Calculated properties

Q: What does PET-OMat-S (machine-learned potential) give for rhombohedral ordered In0.5Ga0.5Se (space group No. 160) (remark: doubtful: it includes the strain energy of another functional's geometry)?
A: The formation enthalpy is -0.52 eV/atom.

Task: estimate the r²SCAN result for a (100) slab of tetragonal Ta2Mo2CN (space group No. 119) (8.7 Å thick layer).
Answer: theoretical E_gap 0.00 eV

Task: estimate the mBJ result for monoclinic Cd2GeSiO6 (space group No. 14).
Answer: mh* (harmonic average over directions) 1.716 m₀

Q: What does PBE give for a (010) slab of monoclinic Ga3AlP3As (space group No. 8) (9.8 Å thick layer)?
A: The E_vac − E_VBM is 5.32 eV.

Q: What does EAM (force field) give for tetragonal W4Mo3 (space group No. 139)?
A: The elastic constant C44 is 136.3 GPa, the Poisson's ratio νH in the Hill approximation is 0.293, the speed of sound (longitudinal, polycrystalline) is 5.602 km s⁻¹, the S-wave velocity of the polycrystalline material is 3.030 km s⁻¹ and the Debye temperature (elastic) is 400.4 K.

Q: What does LDA give for the (001) surface of TiNbN2 (space group I41/amd) (8.6 Å film)?
A: The work function is 3.10 eV.

When Mg0.25Zn0.75O (alloy, wurtzite, P63mc) is measured, the band gap is 3.8 eV (film, 300 K, optical absorption).
Task: estimate the PBE+D3 result for a (11-20) slab of trigonal ordered Mg0.25Zn0.75O (space group No. 156) (6.5 Å thick layer).
Answer: theoretical E_gap 1.80 eV

Task: estimate the r²SCAN result for V_Si^{×} (next to 4 Pt and 2 Ti) in monoclinic Ti4Pt3NiSi8 (space group No. 6) (32-atom supercell, referenced to the pure elements) (remark: doubtful: it includes the strain energy of another functional's geometry).
Answer: formation energy 1.22 eV